Computed values

Formula & Symmetry & Case & Theory & Result & measured \\
\hline
O₄TiW & I4̄m2 & -2% biaxial strain in the (001) plane & PBE & a-axis lattice constant 3.852 angstrom; cell parameter along the c axis 8.779 angstrom; mass per unit volume 7.540 g/cm3; mean nearest-neighbour (NN) spacing 1.928 angstrom; shortest center-to-vertex distance in the W coordination polyhedron 1.927 angstrom; maximum first-shell bond length around tungsten 2.074 angstrom & - \\
Cd₂CrO₄ & I4/mmm & - & PBE & a-axis lattice constant 3.674 angstrom; cell parameter along the c axis 12.34 angstrom; mass per unit volume 6.793 g/cm3; mean nearest-neighbour (NN) spacing 2.003 angstrom & - \\
C₅Nb₄V & R3̄m & - & PBEsol & a-axis lattice constant 3.111 angstrom; cell parameter along the c axis 37.86 angstrom; mass per unit volume 7.578 g/cm3; mean nearest-neighbour (NN) spacing 2.184 angstrom; shortest center-to-vertex distance in the Nb coordination polyhedron 2.208 angstrom; maximum first-shell bond length around niobium 2.224 angstrom & - \\
Na4Br3Cl & Pm-3m & at 1 GPa & PBEsol & a-axis lattice constant 5.782 angstrom; mass per unit volume 3.153 g/cm3; mean nearest-neighbour (NN) spacing 2.891 angstrom; shortest center-to-vertex distance in the Na coordination polyhedron 2.891 angstrom; maximum first-shell bond length around sodium 2.891 angstrom; volume change -4.005 % & - \\
TaWS2Se2 & P3m1 & -1.5% uniaxial strain along [11-20] & PBE+D3(BJ) & a-axis lattice constant 3.287 angstrom; cell parameter along the c axis 12.37 angstrom; mass per unit volume 8.499 g/cm3; mean nearest-neighbour (NN) spacing 2.472 angstrom; shortest center-to-vertex distance in the S coordination polyhedron 2.418 angstrom; maximum first-shell bond length around sulfur 2.455 angstrom & - \\
AlB₃Ga₂N₆ & P3m1 & - & r2SCAN+D3(BJ) & a-axis lattice constant 2.631 angstrom; cell parameter along the c axis 19.74 angstrom; mass per unit volume 3.969 g/cm3; mean nearest-neighbour (NN) spacing 1.757 angstrom & - \\
ZnWO4 & P2/c & +1.5% uniaxial strain along [100] & PBEsol & a-axis lattice constant 4.741 angstrom; b-axis lattice constant 5.685 angstrom; cell parameter along the c axis 4.908 angstrom; mass per unit volume 7.864 g/cm3; mean nearest-neighbour (NN) spacing 1.882 angstrom; shortest center-to-vertex distance in the Zn coordination polyhedron 2.042 angstrom & ZnWO4 (monoclinic wolframite, P2/c): a = 4.684, b = 5.71, c = 4.922 Å (powder, diffraction, on the paper's own axes); unstrained ZnWO4 (P2/c): density = 7.87 g/cm³ \\
TiTaSiGe & Pmmm & +1.5% biaxial strain in the (001) plane & PBEsol & a-axis lattice constant 3.627 angstrom; b-axis lattice constant 4.660 angstrom; cell parameter along the c axis 7.413 angstrom; mass per unit volume 8.736 g/cm3; mean nearest-neighbour (NN) spacing 2.578 angstrom; shortest center-to-vertex distance in the Ta coordination polyhedron 2.621 angstrom & - \\
Sr3HfTi2O9 & P4/mmm & - & r²SCAN & a-axis lattice constant 3.994 angstrom; cell parameter along the c axis 11.89 angstrom; mass per unit volume 5.961 g/cm3; mean nearest-neighbour (NN) spacing 2.128 angstrom; shortest center-to-vertex distance in the Hf coordination polyhedron 1.997 angstrom; maximum first-shell bond length around hafnium 2.081 angstrom & - \\
ordered NiGe₀.₅Si₀.₅ & Pmn2₁ & -1.5% biaxial strain in the (001) plane & PBE & a-axis lattice constant 3.344 angstrom; b-axis lattice constant 5.261 angstrom; cell parameter along the c axis 5.832 angstrom; mass per unit volume 7.061 g/cm3; mean nearest-neighbour (NN) spacing 2.315 angstrom; shortest center-to-vertex distance in the Ge coordination polyhedron 2.355 angstrom & - \\
WTiSi2 & Pm & +1.6% uniaxial strain along [100] & PBEsol & a-axis lattice constant 4.889 angstrom; b-axis lattice constant 3.987 angstrom; cell parameter along the c axis 11.79 angstrom; mass per unit volume 8.321 g/cm3; mean nearest-neighbour (NN) spacing 2.529 angstrom; shortest center-to-vertex distance in the Si coordination polyhedron 2.510 angstrom & - \\
ordered In₀.₅Ga₀.₅S₀.₁₂₅Se₀.₈₇₅ & P3m1 & -0.75% biaxial strain in the (0001) plane & r2SCAN+D3(BJ) & a-axis lattice constant 3.831 angstrom; cell parameter along the c axis 33.10 angstrom; mass per unit volume 5.221 g/cm3; mean nearest-neighbour (NN) spacing 2.523 angstrom; shortest center-to-vertex distance in the Se coordination polyhedron 2.479 angstrom; maximum first-shell bond length around selenium 2.603 angstrom & - \\
ordered Ga₀.₂Al₀.₈As₀.₈Sb₀.₂ & R3m & -2.4% biaxial strain in the (0001) plane & PBE & a-axis lattice constant 4.030 angstrom; cell parameter along the c axis 51.20 angstrom; mass per unit volume 4.148 g/cm3; mean nearest-neighbour (NN) spacing 2.483 angstrom; shortest center-to-vertex distance in the Sb coordination polyhedron 2.578 angstrom; maximum first-shell bond length around antimony 2.674 angstrom & - \\
CMnNb & Pnc2 & +3.6% uniaxial strain along [001] & PBEsol & a-axis lattice constant 5.047 angstrom; b-axis lattice constant 4.584 angstrom; cell parameter along the c axis 6.132 angstrom; mass per unit volume 7.485 g/cm3; mean nearest-neighbour (NN) spacing 2.043 angstrom; shortest center-to-vertex distance in the C coordination polyhedron 2.030 angstrom & - \\
GeIn₄La₃ & I4/mcm & +0.75% biaxial strain in the (110) plane & PBEsol & a-axis lattice constant 8.529 angstrom; cell parameter along the c axis 12.09 angstrom; mass per unit volume 7.168 g/cm3; mean nearest-neighbour (NN) spacing 3.019 angstrom; shortest center-to-vertex distance in the In coordination polyhedron 2.932 angstrom; maximum first-shell bond length around indium 3.530 angstrom & unstrained GeIn4La3 (I4/mcm): a = 8.517, c = 11.902 Å (single crystal, single-crystal X-ray diffraction) \\
La₂Mn₃Na₂O₁₀ & I4/mmm & - & PBE+U & a-axis lattice constant 3.814 angstrom; cell parameter along the c axis 28.11 angstrom & - \\